DFT results

## Pb$_{3}$ZrTi$_{2}$O$_{9}$ in #65
MACE-MPA-0+D3(BJ) (machine-learned potential) results
remark: without LO-TO splitting
maximum zone-center phonon frequency (no LO-TO splitting): 814 cm-1

## CsCl-type KBr, cell parameters taken from TlBr
MACE-MPA-0 (machine-learned potential) results
remark: without LO-TO splitting
maximum zone-center phonon frequency (no LO-TO splitting): 71 cm-1
observed: KBr (Fm-3m): highest zone-centre phonon 115 cm⁻¹ (film, far-infrared transmission)

## Ga$_{2}$PAs in #156, cell parameters taken from In$_{2}$PAs
GFN1-xTB (tight binding) results
remark: without LO-TO splitting
maximum zone-center phonon frequency (no LO-TO splitting): 257 cm-1

## KLaZr$_{2}$O$_{6}$ in #123
MACE-MPA-0 (machine-learned potential) results
remark: without LO-TO splitting
maximum zone-center phonon frequency (no LO-TO splitting): 761 cm-1

## Ca$_{4}$BiAs in #107, under 0.5 GPa
PBE results
remark: without LO-TO splitting
maximum zone-center phonon frequency (no LO-TO splitting): 228 cm-1

## LaYAl$_{2}$O$_{6}$ in #155, +3.6% [11$\bar{2}$0] uniaxial strain
r²SCAN results
remark: without LO-TO splitting
maximum zone-center phonon frequency (no LO-TO splitting): 749 cm-1

## HfSiO4 in F-43m, -2.4% biaxial strain in the (001) plane
PBE results
remark: without LO-TO splitting
maximum zone-center phonon frequency (no LO-TO splitting): 1072 cm-1
observed: unstrained HfSiO4 (I41/amd): highest zone-centre phonon 1018 cm⁻¹ (Raman spectroscopy)

## GaAlAs2 in P3m1
PBEsol results
remark: without LO-TO splitting
maximum zone-center phonon frequency (no LO-TO splitting): 354 cm-1